Calculations on scheelite-type BaWO4 (I41/a) with r²SCAN+D4 yield a V/N of 16.6 A^3/atom.
With optB86b-vdW, we obtain for pyrochlore Sn2Ta2O7 a V/N of 13.8 A^3/atom. Measurements on it find a volume of 13.08 Å³/atom (diffraction).
Calculations on La2S3 (Pnma, #62) with r²SCAN0 yield a V/N of 25.2 A^3/atom. As measured, it has a volume of 25.78 Å³/atom (diffraction).
With r²SCAN0, we obtain for rhombohedral perovskite PrAlO3 a V/N of 10.6 A^3/atom. As measured, PrAlO3 (R-3c) has a volume of 10.78 Å³/atom (diffraction).